DFT results

At the PBEsol level, rock-salt TiN (space group Fm-3m) shows a density of states within about 0.2 eV of the Fermi level of 0.401 states/eV per atom, a mean Fermi velocity of 7.356 10⁵ m/s, a Drude plasma energy (mean over directions) of 7.913 eV and a resistivity times mean free path, ρλ (mean over directions) of 5.957 10⁻¹⁶ Ω m². When it is measured, the plasma energy is 7 eV.
At the PBEsol level, B1 scandium monoselenide shows a density of states within about 0.2 eV of the Fermi level of 0.589 states/eV per atom, a mean Fermi velocity of 6.707 10⁵ m/s, a Drude plasma energy (mean over directions) of 6.108 eV and a resistivity times mean free path, ρλ (mean over directions) of 9.407 10⁻¹⁶ Ω m².
According to PBEsol, hcp magnesium (space group P6₃/mmc, hexagonal) has a density of states within about 0.2 eV of the Fermi level of 0.377 states/eV per atom, a mean Fermi velocity of 9.948 10⁵ m/s, a shear modulus (Hill average) of 19.80 GPa, a Young's modulus (Hill average) of 50.51 GPa, an elastic constant C11 of 64.79 GPa and an elastic constant C12 of 26.93 GPa. Experiment gives it a shear modulus of 16.5 GPa (298 K), a Young's modulus of 44.8 GPa (cast), a C11 of 59.3 GPa (at room temperature, on a single crystal) and a C12 of 25.6 GPa (single crystal, 298 K, adiabatic, ultrasonic pulse).
At the PBEsol level, hexagonal close-packed zinc (biaxially strained by +3% in the (11-20) plane) shows a density of states within about 0.2 eV of the Fermi level of 0.215 states/eV per atom, a mean Fermi velocity of 13.58 10⁵ m/s, a Drude plasma energy (mean over directions) of 9.042 eV, a resistivity times mean free path, ρλ (mean over directions) of 9.205 10⁻¹⁶ Ω m² and a mean in-plane stress, positive in tension of 5.064 GPa. When unstrained Zn (P63/mmc) is measured, the plasma energy is 10 eV.
According to r2SCAN, VTaCO (space group P-6m2) has a density of states within about 0.2 eV of the Fermi level of 0.642 states/eV per atom and a mean Fermi velocity of 3.105 10⁵ m/s.
At the WC level, B1 scandium nitride (+2.25% biaxial (001) strain at constant perpendicular cell length) shows a density of states within about 0.2 eV of the Fermi level of 0.025 states/eV per atom, an energy relative to the unstrained cell of 17.82 meV/atom and a mean in-plane stress, positive in tension of 10.48 GPa.
At the PBEsol level, AlRhCu₆ intermetallic (space group P-6m2, hexagonal) shows a density of states within about 0.2 eV of the Fermi level of 0.372 states/eV per atom, a shear modulus (Hill average) of 58.61 GPa, a Young's modulus (Hill average) of 158.1 GPa, an elastic constant C11 of 260.1 GPa, an elastic constant C12 of 157.0 GPa and an elastic constant C13 of 107.4 GPa.
At the BLYP level, ZnPt (space group P-6m2) shows a density of states within about 0.2 eV of the Fermi level of 0.441 states/eV per atom, a mean Fermi velocity of 7.719 10⁵ m/s, a Drude plasma energy (mean over directions) of 7.000 eV, a Drude plasma energy (in the basal plane) of 6.324 eV, a Drude plasma energy (along c) of 8.187 eV and a resistivity times mean free path, ρλ (mean over directions) of 8.911 10⁻¹⁶ Ω m².
At the PBEsol level, zirconium hafnium carbide (ZrHfC₂) (space group P4/mmm, tetragonal) (same cell size and shape as ZrTaC₂) shows a density of states within about 0.2 eV of the Fermi level of 0.138 states/eV per atom.
At the AM05 level, CaF2-type platinum dialuminide (under 1.5 GPa pressure) shows a density of states within about 0.2 eV of the Fermi level of 0.388 states/eV per atom and a mean Fermi velocity of 10.02 10⁵ m/s.
According to r2SCAN, D022-TiGa3 (space group I4/mmm) has a density of states within about 0.2 eV of the Fermi level of 0.332 states/eV per atom and a mean Fermi velocity of 6.027 10⁵ m/s.
According to PBEsol, WC-type tantalum carbide (space group P-6m2, hexagonal) has a density of states within about 0.2 eV of the Fermi level of 0.806 states/eV per atom, a mean Fermi velocity of 3.764 10⁵ m/s, a Drude plasma energy (mean over directions) of 5.570 eV, a Drude plasma energy (in the basal plane) of 5.976 eV, a Drude plasma energy (along c) of 4.655 eV and a resistivity times mean free path, ρλ (mean over directions) of 6.863 10⁻¹⁶ Ω m². Experimentally, TaC (Fm-3m) has a plasma energy of 7.9 eV (fit to optical phase data).
At the LDA level, MoPt intermetallic (space group Pmma, orthorhombic) (biaxially strained by +2.25% in the (010) plane) shows a density of states within about 0.2 eV of the Fermi level of 0.693 states/eV per atom, a mean Fermi velocity of 4.092 10⁵ m/s, an energy relative to the unstrained cell of 28.32 meV/atom and a mean in-plane stress, positive in tension of 14.14 GPa.
At the LDA level, RhCuTi₂ intermetallic (space group P4/mmm, tetragonal) shows a density of states within about 0.2 eV of the Fermi level of 1.179 states/eV per atom and a mean Fermi velocity of 2.031 10⁵ m/s.
According to PBE, RhCuAl₂ intermetallic (space group P4/mmm, tetragonal) has a density of states within about 0.2 eV of the Fermi level of 0.307 states/eV per atom, a mean Fermi velocity of 7.186 10⁵ m/s, a shear modulus (Hill average) of 64.93 GPa, a Young's modulus (Hill average) of 170.6 GPa, an elastic constant C11 of 207.9 GPa and an elastic constant C12 of 122.4 GPa.
At the LDA level, CaNi2Ge2 (space group I4/mmm) shows a density of states within about 0.2 eV of the Fermi level of 0.597 states/eV per atom.
At the r2SCAN level, D022 VAl3 (space group I4/mmm) (at 6 GPa) (remark: doubtful) shows a density of states within about 0.2 eV of the Fermi level of 0.149 states/eV per atom.
At the PW91 level, lanthanum copper silicide (LaCu₂Si₂) (space group I4/mmm, tetragonal) shows a density of states within about 0.2 eV of the Fermi level of 0.290 states/eV per atom.
According to PBEsol, lanthanum platinum borocarbide (space group I4/mmm, tetragonal) has a density of states within about 0.2 eV of the Fermi level of 0.353 states/eV per atom.
According to PBEsol, sodium rhodium oxide (NaRhO₂) (space group R-3m, rhombohedral) has a density of states within about 0.2 eV of the Fermi level of 0.234 states/eV per atom and a mean Fermi velocity of 1.502 10⁵ m/s.
At the r2SCAN level, B2 LiAg (biaxially strained by +2% in the (110) plane) shows a density of states within about 0.2 eV of the Fermi level of 0.276 states/eV per atom, a mean Fermi velocity of 10.70 10⁵ m/s, a Drude plasma energy (mean over directions) of 7.622 eV, a resistivity times mean free path, ρλ (mean over directions) of 9.960 10⁻¹⁶ Ω m², an energy relative to the unstrained cell of 2.193 meV/atom and a mean in-plane stress, positive in tension of 1.226 GPa.
According to LDA, Ni3P (space group P6322) has a density of states within about 0.2 eV of the Fermi level of 0.402 states/eV per atom.
At the r2SCAN level, tungsten titanium carbide (WTiC₂) (space group P-6m2, hexagonal) (same cell size and shape as WMoC₂) shows a density of states within about 0.2 eV of the Fermi level of 0.588 states/eV per atom, a mean Fermi velocity of 2.805 10⁵ m/s, a Drude plasma energy (mean over directions) of 3.865 eV, a Drude plasma energy (in the basal plane) of 4.033 eV, a Drude plasma energy (along c) of 3.507 eV and a resistivity times mean free path, ρλ (mean over directions) of 11.58 10⁻¹⁶ Ω m².
According to PBE, V3CdN (space group Pm-3m) (on the lattice of Ni3CdN) has a density of states within about 0.2 eV of the Fermi level of 1.191 states/eV per atom.